Calculations on S8O in Pca21 (at 4 GPa) with r2SCAN+D3(BJ) yield a unit-cell parameter a of 12.35 Å, a lattice parameter b of 7.642 Å, a unit-cell parameter c of 7.344 Å, a calculated density of 2.611 g/cm3, an avg. NN distance rNN of 1.886 Å and a shortest S nearest-neighbour distance of 1.483 Å. When S8O (Pca21) is measured, a = 13.197, b = 7.973, c = 8.096 Å (diffraction, on the paper's own axes). When S8O (Pca21) at ambient pressure is measured, the density is 2.13 g/cm³. With r²SCAN, we obtain for IrPtNi₂Al₄ intermetallic in I4mm a unit-cell parameter a of 4.061 Å, a unit-cell parameter c of 12.60 Å, a calculated density of 9.793 g/cm3, an avg. NN distance rNN of 2.535 Å, a shortest Ir nearest-neighbour distance of 2.534 Å and a longest Ir–X distance (X = first-shell neighbor) of 3.164 Å.